{"compound": "WMo2", "space_group": "P4/mmm", "method": "EAM (force field)", "volume per atom [Å³/atom]": 15.8}
{"compound": "Y3AlN", "space_group": "Pm-3m", "system": "+1.6% biaxial strain in the (111) plane, other dimensions held", "method": "GGA-PBEsol", "ab-plane electron-phonon resistivity at room temperature [μΩ-cm]": 24.92, "c-axis resistivity due to electron-phonon scattering at room temperature [μΩ-cm]": 24.58, "total EPC strength λ": 0.210, "mean free path le of conduction electrons at room temperature [nm]": 9.658}
{"compound": "BaMgBiF", "space_group": "P4/nmm", "system": "under biaxial strain of +2% in the (001) plane", "method": "r²SCAN+D3(BJ)", "volume per atom [Å³/atom]": 26.8}
{"compound": "NiPdAg₂O₄", "space_group": "P2/m", "method": "GGA-PBEsol", "arithmetic mean of the Voigt and Reuss shear moduli [GPa]": 36.03, "aggregate Young's modulus Y (VRH) [GPa]": 99.18, "highest Γ-point phonon frequency of the simulation cell [1/cm]": 635.2, "Poisson's ratio (Voigt–Reuss–Hill average)": 0.377, "longitudinal wave velocity of the polycrystalline aggregate [km/s]": 4.938, "transverse elastic wave velocity in the polycrystal [km/s]": 2.197}
{"compound": "AlLaZnIn₂", "space_group": "I4mm", "method": "AM05", "volume per atom [Å³/atom]": 22.6}
{"compound": "Zr3S2Se4", "space_group": "P-3m1", "system": "-2% biaxial strain in the (0001) plane", "method": "r²SCAN+D3(BJ)", "strain perpendicular to the (0001) plane [%]": 0.861}
{"compound": "ZnPbTe₂", "space_group": "P-4m2", "method": "TPSS", "calculated band gap Eg [eV]": 0.42}
{"compound": "Rb5K3S4", "space_group": "Pm", "method": "mBEEF", "ΔHf [eV/atom]": -1.20}
{"compound": "Sb₃ScSe₂S₂Te₂", "space_group": "Cm", "method": "HSE06+D3(BJ)", "calculated band gap Eg [eV]": 1.17}
{"compound": "SrMo₂Si₂C", "space_group": "P4/mmm", "system": "sheared by +3.6% between the [100] and [001] axes", "method": "BLYP", "D(E) averaged from about 0.2 eV below to about 0.2 eV above EF [states/eV per atom]": 0.527, "strain energy [meV atom⁻¹]": 5.077, "τ [GPa]": 2.584}
{"compound": "NbWTi2Si4", "space_group": "Pmm2", "method": "PBEsol+DMFT", "calculated band gap Eg [eV]": 0.00}
{"compound": "SrAu₂Zn₂", "space_group": "Fmmm", "method": "GGA-PBEsol", "D(E) averaged from about 0.4 eV below to about 0.4 eV above EF [states/eV per atom]": 0.420}
{"compound": "SrGe₂", "space_group": "R-3m", "method": "rev-vdW-DF2", "calculated band gap Eg [eV]": 0.00}
{"compound": "BeCdSn₂SbAs₃", "space_group": "Cm", "system": "under biaxial strain of -3.6% in the (001) plane", "method": "SG4", "strain energy [meV atom⁻¹]": 18.05, "mean in-plane stress σ∥ (positive = tensile) [GPa]": -3.178}
{"compound": "ScBi₂SbS₆", "space_group": "P1", "method": "r²SCAN", "volume per atom [Å³/atom]": 26.5}
{"compound": "AlAs", "space_group": "P4₂/mnm", "method": "GGA-PBEsol", "arithmetic mean of the Voigt and Reuss shear moduli [GPa]": 24.30, "aggregate Young's modulus Y (VRH) [GPa]": 64.91, "energy relative to zinc blende [meV atom⁻¹]": 70.48, "Poisson's ratio (Voigt–Reuss–Hill average)": 0.336, "empirical Vickers hardness estimate [GPa]": 3.670, "lab value": "AlAs (F-43m): shear modulus = 42.4 GPa, Young's modulus = 116 GPa; AlAs (zincblende, F-43m): Poisson's ratio = 0.3, Vickers hardness = 5 GPa"}
{"compound": "AgCuSc2Se4", "space_group": "I-42m", "method": "AM05", "calculated Eg^dir [eV]": 1.364}
{"compound": "VIrCo", "space_group": "P6₃/mmc", "method": "HSE", "ΔHf [eV/atom]": -0.20}
{"compound": "AuZnIn", "space_group": "F-43m", "method": "PET-OMAD-S (machine-learned potential)", "volume per atom [Å³/atom]": 20.5}
{"compound": "Cu₃AuI₄", "space_group": "P-43m", "method": "HSE", "remark": "doubtful: it includes the strain energy of another functional's geometry", "E_mix (ref. CuI and AuI, both F-43m) [meV atom⁻¹]": 4.132}
{"compound": "V₂Ru₃Ir₃", "space_group": "P-6m2", "method": "GGA-PBEsol", "volume per atom [Å³/atom]": 13.4}
{"compound": "BaRh₂Ge₂", "space_group": "I4/mmm", "method": "HSE", "calculated band gap Eg [eV]": 0.00}
{"compound": "Mg₂HfGeSe₆", "space_group": "R3", "method": "r²SCAN", "ΔHf [eV/atom]": -1.00}
{"compound": "MgPbS₂", "space_group": "P6₃mc", "method": "r²SCAN0", "calculated Eg^dir [eV]": 3.914}
{"compound": "CoPt₃", "space_group": "Pm-3m", "system": "under biaxial strain of +1.5% in the (001) plane", "method": "r²SCAN+SOC", "net spin moment [μ_B/atom]": 0.76, "lab value": "unstrained Co0.25Pt0.75 (Pm-3m): saturation moment per atom = 0.61 μB"}
{"compound": "Mg₃HgTe₄", "space_group": "Pm", "method": "GGA-PBEsol", "remark": "without LO-TO splitting", "maximum zone-center phonon frequency (no LO-TO splitting) [1/cm]": 264}
{"compound": "AgCuZnSnTe₄", "space_group": "I-4", "system": "keeping the AgCuZnGeTe₄ lattice", "method": "HSE", "calculated band gap Eg [eV]": 0.49}
{"compound": "CdAl₂O₄", "space_group": "P-42m", "method": "GGA-PBEsol", "calculated band gap Eg [eV]": 2.36}
{"compound": "MgCd₃SeTe₂S", "space_group": "Pm", "method": "BEEF-vdW", "volume per atom [Å³/atom]": 32.0}
{"compound": "Sb₃AlN₃P", "space_group": "P3m1", "method": "MACE-MPA-0 (machine-learned potential)", "remark": "doubtful: it relaxed to a cell whose proportions differ from the given one's by over 8%", "volume per atom [Å³/atom]": 22.1}
{"compound": "Sr4BaTe5", "space_group": "I4/mmm", "method": "PET-OMat-S (machine-learned potential)", "lowest optical phonon frequency at Γ (imaginary shown as negative) [1/cm]": 28.42, "lattice thermal conductivity (κxx + κyy + κzz)/3 at room temperature [W/m·K]": 4.699, "phonon thermal conductivity perpendicular to the c-axis at room temperature [W/m·K]": 5.425, "mean κ_lat of the monoisotopic crystal at room temperature [W/m·K]": 4.790}
{"compound": "Ta4SnC2As", "space_group": "P-6m2", "method": "SCAN", "D(E) averaged from about 0.2 eV below to about 0.2 eV above EF [states/eV per atom]": 0.370}